Simulation summary

According to TPSS, the (001) face of NaSbO2 in C2/c (4.4 Å film) has an ionization energy of 4.9 eV.
According to WC, the (010) face of Ge5Si in Imm2 (6.1 Å film, hydrogen-capped) has an ionization energy of 4.7 eV.
At the HSE06@PBE level, the (010) surface of Ge2SiN4 in P21/m (6.1 Å film) shows an ionization energy of 7.0 eV.
According to HSE06@PBE, an isolated sheet of 3R-MoS2 in R3m (2 layers) (remark: doubtful) has an ionization energy of 5.5 eV. When MoS2 (2H monolayer, P63/mmc) is measured, the ionisation energy is 6.02 eV (monolayer, UPS).
According to WC, the (111) face of cuprite-type Ag2O (8.1 Å film) has an ionization energy of 5.1 eV.
At the GGA-PBEsol level, the (001) face of ScAlN2 in I4_1/amd (8.4 Å film) shows an ionization energy of 3.9 eV.
According to GGA-PBEsol, the (100) face of tetragonal HfO2 (7.2 Å film) has an ionization energy of 5.9 eV.
According to r²SCAN, the (110) face of rock-salt PbS (10.4 Å film) has an ionization energy of 4.3 eV. When PbS (Fm-3m) is measured, the ionisation energy is 5 eV (photoemission threshold).
According to PBE0@PBE, the (101) surface of NaInTe2 in I4/mcm (10.8 Å film) has an ionization energy of 5.7 eV.
At the DFT-LDA level, the (110) face of LiI in Fm-3m (6.3 Å film) shows an ionization energy of 5.7 eV. When LiI (Fm-3m) is measured, the ionisation energy is 7.3 eV (photoemission threshold).
According to DFT-LDA, the (110) face of YScInN3 in I4mm (4.7 Å film) has an ionization energy of 3.9 eV.
According to r²SCAN+rVV10, an isolated sheet of GeBiSbTe4 in R3m (2 layers) (remark: doubtful) has an ionization energy of 4.9 eV.
According to PBE0@PBE, the (0001) face of corundum-type Ga2O3 (9.1 Å film) has an ionization energy of 8.6 eV.
According to HSEsol, a (100) slab of MgSiO3 (about 12 Å thick (on the ordered crystal's own axes), with S for the outermost O) has an ionization energy of 6.7 eV.
According to GGA-PBEsol, an isolated sheet of AsI3 has an ionization energy of 6.2 eV.
According to DFT-LDA, the (110) surface of AlN in F-43m (4.6 Å film) has an ionization energy of 5.3 eV. Experiment gives AlN (P63mc) an ionisation energy of 9.5 eV (air-exposed epitaxial film, unchanged after sputter and anneal, synchrotron ARUPS).